Crystal; Symmetry; experimental value; Functional; Result
CsK2SnTe3; P21/c; -; Boltzmann equation in r2SCAN+rVV10; "share of the lattice thermal conductivity that is tunnelling between modes at 300 K by the Boltzmann equation in r2SCAN 52.00 %; ratio of the best direction's lattice thermal conductivity to the worst's at 300 K by the Boltzmann equation in r2SCAN 1.27; lattice thermal conductivity in its worst direction at 300 K by the Boltzmann equation in r2SCAN 0.19 W/(m K); mean width of the phonons, as a share of their frequency, at 300 K by the Boltzmann equation in r2SCAN 7.10 %; mean lattice thermal conductivity in r2SCAN with dispersion forces at 300 K 0.22 W/(m K)"
Bi4O7; P-1, no. 2; -; Boltzmann equation in r2SCAN; "share of the lattice thermal conductivity that is tunnelling between modes at 300 K by the Boltzmann equation in r2SCAN 43.16 %; ratio of the lattice thermal conductivity in r2SCAN at 300 K in the best direction to that in the worst 1.67; lattice thermal conductivity in r2SCAN at 300 K in the worst direction 0.85 W/(m K); mean width of the phonons, as a share of their frequency, in r2SCAN at 300 K 6.2 %; mean lattice thermal conductivity at 300 K by the Boltzmann equation in r2SCAN 1.14 W/(m K)"
Sr6CdHf(BO3)6; R-3, no. 148; -; Boltzmann equation in r2SCAN; "share of the lattice thermal conductivity that is tunnelling between modes at 300 K by the Boltzmann equation in r2SCAN 27.02 %; ratio of the best direction's lattice thermal conductivity to the worst's at 300 K by the Boltzmann equation in r2SCAN 1.21; lattice thermal conductivity in its worst direction at 300 K by the Boltzmann equation in r2SCAN 1.48 W/(m K); mean width of the phonons, as a share of their frequency, at 300 K by the Boltzmann equation in r2SCAN 3.70 %; mean lattice thermal conductivity in r2SCAN at 300 K 1.58 W/(m K)"
Hf3SnO8; P2, no. 3; -; Boltzmann equation in r2SCAN; "share of the lattice thermal conductivity that is tunnelling between modes at 300 K by the Boltzmann equation in r2SCAN 2.68 %; ratio of the best direction's lattice thermal conductivity to the worst's at 300 K by the Boltzmann equation in r2SCAN 1.55; lattice thermal conductivity in its worst direction at 300 K by the Boltzmann equation in r2SCAN 8.49 W/(m K); mean width of the phonons, as a share of their frequency, at 300 K by the Boltzmann equation in r2SCAN 1.28 %; mean lattice thermal conductivity in r2SCAN at 300 K 11.4 W/(m K)"
chalcopyrite LiAlTe2; -; -; Boltzmann equation in r2SCAN+rVV10; "share of the lattice thermal conductivity that is tunnelling between modes at 300 K by the Boltzmann equation in r2SCAN 1.52 %; ratio of the best direction's lattice thermal conductivity to the worst's at 300 K by the Boltzmann equation in r2SCAN 1.34; lattice thermal conductivity in its worst direction at 300 K by the Boltzmann equation in r2SCAN 5.63 W/(m K); mean width of the phonons, as a share of their frequency, at 300 K by the Boltzmann equation in r2SCAN 1.02 %; mean lattice thermal conductivity at 300 K by the Boltzmann equation in r2SCAN 6.27 W/(m K); mean lattice thermal conductivity in r2SCAN with dispersion forces at 300 K in grains of 20 nm 1.75 W/(m K)"
HgZn3Te4; Pmn21, no. 31; -; Boltzmann equation in r2SCAN; "share of the lattice thermal conductivity that is tunnelling between modes at 300 K by the Boltzmann equation in r2SCAN 4.00 %; ratio of the best direction's lattice thermal conductivity to the worst's at 300 K by the Boltzmann equation in r2SCAN 1.39; lattice thermal conductivity in its worst direction at 300 K by the Boltzmann equation in r2SCAN 2.13 W/(m K); mean width of the phonons, as a share of their frequency, at 300 K by the Boltzmann equation in r2SCAN 1.60 %; mean lattice thermal conductivity in r2SCAN at 300 K 2.5 W/(m K)"
chalcopyrite CuAlSe2; I-42d, no. 122; -; Boltzmann equation in r2SCAN; "share of the lattice thermal conductivity that is tunnelling between modes at 300 K by the Boltzmann equation in r2SCAN 1.96 %; ratio of the best direction's lattice thermal conductivity to the worst's at 300 K by the Boltzmann equation in r2SCAN 1.09; lattice thermal conductivity in its worst direction at 300 K by the Boltzmann equation in r2SCAN 5.56 W/(m K); mean width of the phonons, as a share of their frequency, in r2SCAN at 300 K 1.7 %; mean lattice thermal conductivity in r2SCAN at 300 K 5.72 W/(m K)"
Ca2SnO4; Pbam, no. 55; -; Boltzmann equation in r2SCAN; "share of the lattice thermal conductivity that is tunnelling between modes at 300 K by the Boltzmann equation in r2SCAN 3.08 %; ratio of the best direction's lattice thermal conductivity to the worst's at 300 K by the Boltzmann equation in r2SCAN 1.94; lattice thermal conductivity in r2SCAN at 300 K in the worst direction 8.72 W/(m K); mean width of the phonons, as a share of their frequency, at 300 K by the Boltzmann equation in r2SCAN 1.41 %; mean lattice thermal conductivity at 300 K by the Boltzmann equation in r2SCAN 11.48 W/(m K)"
Al2CS; I-42d, no. 122; -; Boltzmann equation in r2SCAN; "share of the lattice thermal conductivity that is tunnelling between modes at 300 K by the Boltzmann equation in r2SCAN 0.40 %; ratio of the best direction's lattice thermal conductivity to the worst's at 300 K by the Boltzmann equation in r2SCAN 1.12; lattice thermal conductivity in its worst direction at 300 K by the Boltzmann equation in r2SCAN 62.20 W/(m K); mean width of the phonons, as a share of their frequency, at 300 K by the Boltzmann equation in r2SCAN 0.29 %; mean lattice thermal conductivity in r2SCAN at 300 K 64.62 W/(m K)"
TiO(SO4); C2/c, no. 15; -; Boltzmann equation in r2SCAN; "share of the lattice thermal conductivity that is tunnelling between modes at 300 K by the Boltzmann equation in r2SCAN 23.33 %; ratio of the best direction's lattice thermal conductivity to the worst's at 300 K by the Boltzmann equation in r2SCAN 2.27; lattice thermal conductivity in its worst direction at 300 K by the Boltzmann equation in r2SCAN 1.74 W/(m K); mean width of the phonons, as a share of their frequency, in r2SCAN at 300 K 3.0 %; mean lattice thermal conductivity in r2SCAN at 300 K 2.57 W/(m K)"
greenockite (CdS); -; thermal conductivity = 16 W/(m K) (300 K); Boltzmann equation in r2SCAN+rVV10; "share of the lattice thermal conductivity that is tunnelling between modes at 300 K by the Boltzmann equation in r2SCAN 0.42 %; ratio of the lattice thermal conductivity in r2SCAN with dispersion forces at 300 K in the best direction to that in the worst 1.08; lattice thermal conductivity in r2SCAN with dispersion forces at 300 K in the worst direction 10.42 W/(m K); mean width of the phonons, as a share of their frequency, in r2SCAN with dispersion forces at 300 K 0.9 %; mean lattice thermal conductivity at 300 K by the Boltzmann equation in r2SCAN 10.70 W/(m K)"
HgMoO4; C2/c, no. 15; -; Boltzmann equation in r2SCAN; "share of the lattice thermal conductivity that is tunnelling between modes at 300 K by the Boltzmann equation in r2SCAN 6.71 %; ratio of the lattice thermal conductivity in r2SCAN at 300 K in the best direction to that in the worst 3.08; lattice thermal conductivity in r2SCAN at 300 K in the worst direction 1.56 W/(m K); mean width of the phonons, as a share of their frequency, in r2SCAN at 300 K 2.3 %; mean lattice thermal conductivity at 300 K by the Boltzmann equation in r2SCAN 2.93 W/(m K)"
In2SnS; I-42d, no. 122; -; Boltzmann equation in r2SCAN; "share of the lattice thermal conductivity that is tunnelling between modes at 300 K by the Boltzmann equation in r2SCAN 2.17 %; mean width of the phonons, as a share of their frequency, at 300 K by the Boltzmann equation in r2SCAN 1.84 %"
Mg2CdTeS2; Cmc21, no. 36; -; Boltzmann equation in r2SCAN+rVV10; "share of the lattice thermal conductivity that is tunnelling between modes at 300 K by the Boltzmann equation in r2SCAN 2.15 %; ratio of the best direction's lattice thermal conductivity to the worst's at 300 K by the Boltzmann equation in r2SCAN 1.28; lattice thermal conductivity in its worst direction at 300 K by the Boltzmann equation in r2SCAN 5.18 W/(m K); mean width of the phonons, as a share of their frequency, at 300 K by the Boltzmann equation in r2SCAN 1.34 %; mean lattice thermal conductivity in r2SCAN with dispersion forces at 300 K 5.71 W/(m K)"
KBaSb; P-62m, no. 189; -; Boltzmann equation in r2SCAN+rVV10; "share of the lattice thermal conductivity that is tunnelling between modes at 300 K by the Boltzmann equation in r2SCAN 12.24 %; ratio of the best direction's lattice thermal conductivity to the worst's at 300 K by the Boltzmann equation in r2SCAN 1.18; lattice thermal conductivity in its worst direction at 300 K by the Boltzmann equation in r2SCAN 0.80 W/(m K); mean width of the phonons, as a share of their frequency, at 300 K by the Boltzmann equation in r2SCAN 2.32 %; mean lattice thermal conductivity at 300 K by the Boltzmann equation in r2SCAN 0.85 W/(m K)"
CsTe4Se2; P1; -; Boltzmann equation in r2SCAN+rVV10; "share of the lattice thermal conductivity that is tunnelling between modes at 300 K by the Boltzmann equation in r2SCAN 50.00 %; ratio of the best direction's lattice thermal conductivity to the worst's at 300 K by the Boltzmann equation in r2SCAN 1.45; lattice thermal conductivity in its worst direction at 300 K by the Boltzmann equation in r2SCAN 0.20 W/(m K); mean width of the phonons, as a share of their frequency, at 300 K by the Boltzmann equation in r2SCAN 7.50 %; mean lattice thermal conductivity at 300 K by the Boltzmann equation in r2SCAN 0.24 W/(m K)"
RuAsTe; P21/c, no. 14; -; Boltzmann equation in r2SCAN; "share of the lattice thermal conductivity that is tunnelling between modes at 300 K by the Boltzmann equation in r2SCAN 0.46 %; ratio of the best direction's lattice thermal conductivity to the worst's at 300 K by the Boltzmann equation in r2SCAN 1.18; lattice thermal conductivity in its worst direction at 300 K by the Boltzmann equation in r2SCAN 20.12 W/(m K); mean width of the phonons, as a share of their frequency, at 300 K by the Boltzmann equation in r2SCAN 0.20 %; mean lattice thermal conductivity in r2SCAN at 300 K 22.2 W/(m K)"
C; Immm, no. 71; C (diamond, Fd-3m): thermal conductivity = 2000 W/(m K) (293 K); Boltzmann equation in r2SCAN+rVV10; "share of the lattice thermal conductivity that is tunnelling between modes at 300 K by the Boltzmann equation in r2SCAN 0.20 %; mean width of the phonons, as a share of their frequency, at 300 K by the Boltzmann equation in r2SCAN 0.13 %; mean lattice thermal conductivity at 300 K by the Boltzmann equation in r2SCAN 87.51 W/(m K)"
Ba2InGaO5; Imma, no. 74; -; Boltzmann equation in r2SCAN; "share of the lattice thermal conductivity that is tunnelling between modes at 300 K by the Boltzmann equation in r2SCAN 26.05 %; ratio of the best direction's lattice thermal conductivity to the worst's at 300 K by the Boltzmann equation in r2SCAN 1.88; lattice thermal conductivity in its worst direction at 300 K by the Boltzmann equation in r2SCAN 1.29 W/(m K); mean width of the phonons, as a share of their frequency, at 300 K by the Boltzmann equation in r2SCAN 5.70 %; mean lattice thermal conductivity in r2SCAN at 300 K 1.74 W/(m K)"
Cu2BeSiTe4; I-42m, no. 121; -; Boltzmann equation in r2SCAN+rVV10; "share of the lattice thermal conductivity that is tunnelling between modes at 300 K by the Boltzmann equation in r2SCAN 1.00 %; ratio of the best direction's lattice thermal conductivity to the worst's at 300 K by the Boltzmann equation in r2SCAN 1.29; lattice thermal conductivity in its worst direction at 300 K by the Boltzmann equation in r2SCAN 12.27 W/(m K); mean width of the phonons, as a share of their frequency, at 300 K by the Boltzmann equation in r2SCAN 0.90 %; mean lattice thermal conductivity at 300 K by the Boltzmann equation in r2SCAN 14.64 W/(m K)"
Na5SiAs3; P21/c, no. 14; -; Boltzmann equation in r2SCAN; "share of the lattice thermal conductivity that is tunnelling between modes at 300 K by the Boltzmann equation in r2SCAN 43.97 %; ratio of the best direction's lattice thermal conductivity to the worst's at 300 K by the Boltzmann equation in r2SCAN 1.28; lattice thermal conductivity in its worst direction at 300 K by the Boltzmann equation in r2SCAN 0.61 W/(m K); mean width of the phonons, as a share of their frequency, at 300 K by the Boltzmann equation in r2SCAN 3.85 %; mean lattice thermal conductivity at 300 K by the Boltzmann equation in r2SCAN 0.68 W/(m K)"
CuMgInTe3; Cm; -; Boltzmann equation in r2SCAN; "share of the lattice thermal conductivity that is tunnelling between modes at 300 K by the Boltzmann equation in r2SCAN 0.65 %; ratio of the best direction's lattice thermal conductivity to the worst's at 300 K by the Boltzmann equation in r2SCAN 1.31; lattice thermal conductivity in its worst direction at 300 K by the Boltzmann equation in r2SCAN 5.59 W/(m K); mean width of the phonons, as a share of their frequency, at 300 K by the Boltzmann equation in r2SCAN 1.50 %; mean lattice thermal conductivity at 300 K by the Boltzmann equation in r2SCAN 6.28 W/(m K); mean lattice thermal conductivity in r2SCAN at 300 K in grains of 20 nm 1.57 W/(m K)"
LaZnGeH; P3m1, no. 156; -; Boltzmann equation in r2SCAN+rVV10; "share of the lattice thermal conductivity that is tunnelling between modes at 300 K by the Boltzmann equation in r2SCAN 0.78 %; ratio of the best direction's lattice thermal conductivity to the worst's at 300 K by the Boltzmann equation in r2SCAN 1.48; lattice thermal conductivity in its worst direction at 300 K by the Boltzmann equation in r2SCAN 7.39 W/(m K); mean width of the phonons, as a share of their frequency, at 300 K by the Boltzmann equation in r2SCAN 0.86 %; mean lattice thermal conductivity at 300 K by the Boltzmann equation in r2SCAN 9.75 W/(m K); mean lattice thermal conductivity in r2SCAN with dispersion forces at 300 K in grains of 20 nm 3.43 W/(m K)"
Lu2(CN2)3; R-3c; -; Boltzmann equation in r2SCAN; "share of the lattice thermal conductivity that is tunnelling between modes at 300 K by the Boltzmann equation in r2SCAN 9.12 %; ratio of the best direction's lattice thermal conductivity to the worst's at 300 K by the Boltzmann equation in r2SCAN 1.71; lattice thermal conductivity in its worst direction at 300 K by the Boltzmann equation in r2SCAN 2.75 W/(m K); mean width of the phonons, as a share of their frequency, in r2SCAN at 300 K 2.6 %; mean lattice thermal conductivity in r2SCAN at 300 K 3.39 W/(m K)"